Crystal	Symmetry	System	Theory	Remark	Result	measured
BeCu₂SiS₄	I4̄2m, tetragonal	cobalt-on-copper substitution, 1/10 substitution	RS-DDH	-	calculated widest gap near the Fermi level 1.992 eV; calculated gap between filled and empty levels 1.992 eV; net spin moment of the cell 2 μB; largest spin moment on one atom 1.792 μB	-
Sb₂Se₂Te	R3̄m, rhombohedral	lutetium-on-antimony substitution, 1/14 substitution	HSE06+D3(BJ)	-	calculated widest gap near the Fermi level 1.044 eV; calculated gap between filled and empty levels 1.044 eV	-
NaLa2IrO6	P21/c	-	HSE06 hybrid DFT	-	calculated widest gap near the Fermi level 2.368 eV; largest spin moment on one atom 1.045 μB	-
AlNbO₄	C2/c, monoclinic	neutral niobium vacancy defect, 24-atom supercell	DFT (PBEsol)	-	calculated widest gap near the Fermi level 1.881 eV; calculated gap between filled and empty levels 0.000 eV	-
InGa₆P₃As₄	P1, triclinic	neutral phosphorus antisite on the arsenic site (site 4 of 4), 28-atom supercell	HISS	-	calculated widest gap near the Fermi level 1.985 eV; calculated gap between filled and empty levels 1.985 eV	-
Al7P3As4	P1	neutral As-on-P antisite (site 3 of 3), 28-atom cell	HSE06 hybrid DFT	-	calculated widest gap near the Fermi level 2.077 eV; calculated gap between filled and empty levels 2.077 eV	-
RbCaH6N3	C2/c	-	HISS	-	calculated widest gap near the Fermi level 4.292 eV; calculated gap between filled and empty levels 4.292 eV	-
In₄Ga₂P₃As₃	Pm, monoclinic	zinc-on-gallium substitution (next to 1 As and 3 P), 1/4 substitution	HSE06 hybrid DFT	-	calculated widest gap near the Fermi level 0.968 eV; calculated gap between filled and empty levels 0.000 eV	-
Ca₃ZnO₄	Cmmm, orthorhombic	-	DD-RSH-CAM	-	calculated widest gap near the Fermi level 5.863 eV; calculated gap between filled and empty levels 5.863 eV	-
HfSn₃S₃Se₅	P3m1, trigonal	-	HSE06+D3(BJ)	-	calculated widest gap near the Fermi level 1.053 eV; calculated gap between filled and empty levels 1.053 eV	-
M-type GdTaO₄	-	bismuth-on-tantalum substitution, 1/4 substitution	HSE06 hybrid DFT	-	calculated widest gap near the Fermi level 3.431 eV; calculated gap between filled and empty levels 3.431 eV; net spin moment of the cell 28 μB; largest spin moment on one atom 6.844 μB	-
SnS2	R-3m	Hf substituting for Sn (site 2 of 2), 1 in 12	DFT-LDA	-	calculated widest gap near the Fermi level 0.626 eV; calculated gap between filled and empty levels 0.626 eV	undoped SnS2 (2H, P-3m1): band gap 2.2 eV (indirect)
GaAlNSb	Cc, monoclinic	neutral nitrogen vacancy defect, 40-atom supercell	HSE06 hybrid DFT	-	calculated widest gap near the Fermi level 0.543 eV; calculated gap between filled and empty levels 0.000 eV	-
kesterite Cu₂ZnGeS₄	I4̄, tetragonal	titanium-on-zinc substitution, 1/4 substitution	r²SCAN+D3(BJ)-ATM	-	calculated widest gap near the Fermi level 0.464 eV; calculated gap between filled and empty levels 0.036 eV	undoped Cu2ZnGeS4 (I-4): band gap 2.07 eV (300 K, optical transmission)
MgCd₄SeTe₄	Cm, monoclinic	antimony-on-tellurium substitution (site 1 of 4), 1/12 substitution	DFT (PBEsol)	-	calculated widest gap near the Fermi level 0.660 eV; calculated gap between filled and empty levels 0.000 eV	-
GaAl₆As₆Sb	Cm, monoclinic	-	HSE06 hybrid DFT	-	calculated widest gap near the Fermi level 1.770 eV; calculated gap between filled and empty levels 1.770 eV	-
Rb₂NaTlF₆	Fm3̄m, cubic	indium-on-thallium substitution, 1/4 substitution	HSE06 hybrid DFT	-	calculated widest gap near the Fermi level 5.855 eV; calculated gap between filled and empty levels 5.855 eV	-
MnHfAs₂O₈	I4̄m2, tetragonal	neutral oxygen vacancy defect (2-fold site), 36-atom supercell	r2SCAN meta-GGA	not the ground state	calculated widest gap near the Fermi level 1.963 eV; calculated gap between filled and empty levels 1.963 eV	-
CdZnSi₂P₄	I4̄, tetragonal	gallium-on-zinc substitution, 1/5 substitution	HSE06 hybrid DFT	-	calculated widest gap near the Fermi level 2.064 eV; calculated gap between filled and empty levels 0.000 eV	-
MgAl2O4	I41/amd	-	TASK	-	calculated widest gap near the Fermi level 7.903 eV; calculated gap between filled and empty levels 7.903 eV	-
4H-SiC	P63mc	Sn substituting for C (site 2 of 2), 1 in 36	GW (G₀W₀@r²SCAN)	-	calculated widest gap near the Fermi level 1.764 eV; calculated gap between filled and empty levels 1.764 eV	undoped SiC (4H polytype, P63mc): band gap 3.26 eV
SrCu2B2O6	I4/mcm	-	HSE06 hybrid DFT	not the ground state	calculated widest gap near the Fermi level 3.341 eV; calculated gap between filled and empty levels 3.341 eV; largest spin moment on one atom 0.734 μB	-
Mg₂Cd₃S₂Se₃	Cm, monoclinic	-	PBEsol+D3(BJ)	-	calculated widest gap near the Fermi level 1.353 eV; calculated gap between filled and empty levels 1.353 eV	-
ordered Cd₀.₃₇₅Hg₀.₆₂₅Se	Pm, monoclinic	bismuth-on-cadmium substitution (site 1 of 3), 1/6 substitution	HSE06 hybrid DFT	-	calculated widest gap near the Fermi level 0.330 eV; calculated gap between filled and empty levels 0.000 eV	-